DFT results

Zr₂CN (space group R3̄m), (101̄0) surface, 5.6 Å thick layer
functional: PBEsol
E_surf: 3.44 J m⁻²

kotulskite (palladium monotelluride)
functional: PBE
density of states N(E) averaged over approximately E_F ± 0.4 eV: 0.520 states/eV per atom

Al₃PSb₂ (space group Imm2), (100) surface, 4.2 Å thick layer
functional: LAK
E_vac − E_CBM: 3.59 eV

epsilon-Ag₃Sn (space group Pmmn), (100) surface, 7.3 Å thick layer
functional: PBE
E_surf: 0.59 J m⁻²

GeSi3C3Sn (space group P3m1), (11-20) surface, 5.0 Å film
functional: PBE+D3
density of states N(E) averaged over approximately E_F ± 0.2 eV: 0.304 states/eV per atom

PdRu₃ (space group Pm3̄m), (111) surface, 8.7 Å thick layer
functional: MACE-MPA-0 (machine-learned potential)
E_surf: 1.90 J m⁻²

cobalt(II) carbonate (CoCO₃) (space group R3̄c)
functional: PBE
lattice constant a: 4.688 angstrom
c-axis lattice parameter: 15.03 angstrom
observed: a = 4.662, c = 14.955 Å (powder, X-ray diffraction)

zinc-blende AlP (space group F-43m), (110) surface, 9.7 Å film
functional: PBEsol
E_surf: 0.99 J m⁻²

hafnium germanate (HfGeO₄) (space group P2/c)
functional: PBEsol
mean atomic volume: 12.1 Å^3/atom
observed: HfGeO4 (I41/a): volume 10.34 Å³/atom (diffraction)

Ti₂AlN MAX phase, point defect Pb_Al, 1/8 substitution
functional: PBE
lattice constant a: 3.010 angstrom
c-axis lattice parameter: 13.72 angstrom
avg. dopant–NN distance (12 neighbors): 2.954 angstrom
change in average atomic volume: 1.609 %

β-tin elemental silicon (space group I4₁/amd), (001) surface, 16.5 Å thick layer
functional: PBEsol
vacuum work function: 4.38 eV
observed: Si (Fd-3m): work function 4.8 eV (single crystal, (001) face, clean 2x1 reconstructed surface, doping below 1e18 cm-3, photoemission yield spectroscopy)

In2Mn2O7 (space group Fd-3m), neutral Mn vacancy, 44-atom cell
functional: PBE
net spin magnetic moment per cell: 17 μ_B
maximum spin magnetic moment on a single atom: 2.418 μ_B

GaAl₂P₂As (space group Imm2), (010) surface, 17.8 Å thick layer
functional: r2SCAN
remark: doubtful: it includes the strain energy of another functional's geometry
E_surf: 1.05 J m⁻²

Sc5Al3N8 (space group P-6m2), neutral Al-on-Sc antisite (site 3 of 3), 48-atom cell, from the pure elements
functional: r2SCAN
E_f: 0.63 eV

rutile VO2 (space group P42/mnm)
functional: PET-OMat-S (machine-learned potential)
remark: doubtful: it relaxed to a cell whose proportions differ from the given one's by over 8%
mean atomic volume: 10.3 Å^3/atom
observed: volume 9.77 Å³/atom (diffraction)

LuGaO₃ (space group R32)
functional: PBE
mean atomic volume: 11.9 Å^3/atom

hafnium zirconate (HfZrO₄) (space group I4₁/a), neutral point defect V_O, 24-atom simulation cell, with respect to the elemental phases
functional: r2SCAN
E_f: 6.50 eV

HgZnS2 (space group P3m1), (11-20) surface, 7.9 Å film
functional: PBE
remark: doubtful: it includes the strain energy of another functional's geometry
E_surf: 0.16 J m⁻²

Hg₂Zn₃S₅, (112̄0) surface slab, ≈8-Å-thick layer with the outermost S substituted by Te, indices in the ordered crystal's lattice basis
functional: PBE0@PBE
calculated band gap: 3.08 eV

WSi2, (110) film, about 11 Å thick
functional: PBEsol
vacuum work function: 4.39 eV

Pt₂AuAg (space group C2/m), (010) surface, 8.4 Å thick layer
functional: WC
remark: doubtful: it includes the strain energy of another functional's geometry
E_surf: 2.03 J m⁻²

gallium(III) nitride (GaN), (101̄0) surface slab, ca. 14 Å thick
functional: PBE+D3
calculated lowest direct bandgap: 1.758 eV

Ca₂Au₂Pb (space group P4/mbm), (100) surface, 7.9 Å thick layer
functional: PBEsol+D3(BJ)
vacuum work function: 3.23 eV

Mn₃Ge (space group Pm3̄m), (111) surface, 6.2 Å thick layer
functional: PBEsol
remark: doubtful
total magnetic moment per atom: 1.25 μ_B/atom

LaSnPb₂ (space group P4/mmm)
functional: rSCAN
formation enthalpy: -0.54 eV/atom

vacancy-ordered double perovskite caesium hexachloroplumbate(IV), (110) surface, 7.7 Å thick layer
functional: PBE+D3(BJ)
ionization potential: 7.33 eV

PbSi₅C₆ (space group P31m), (101̄0) surface, 4.8 Å thick layer
functional: LDA
ionization potential: 5.64 eV

zirconium titanate (ZrTiO₄) (space group P2₁2₁2), (010) surface, 7.7 Å thick layer
functional: r2SCAN
ionization potential: 6.72 eV

cubic palladium diselenide, (001) surface, 6.3 Å thick layer
functional: r2SCAN
E_vac − E_CBM: 5.22 eV
observed: PdSe2 (Pbca): electron affinity 4.35 eV (nanostructure, 10.5 nm thick nanosheet)

TlVC₂ (space group R3m), (112̄0) surface, 7.0 Å thick layer
functional: LDA
E_vac − E_CBM: 3.98 eV

Ga₅AlP₆ (space group Cm)
functional: PET-MAD-S 1.6 (machine-learned potential)
mean atomic volume: 20.3 Å^3/atom

InGa₂P₃ (space group Imm2), (100) surface, 7.9 Å thick layer
functional: PBE
calculated band gap: 1.29 eV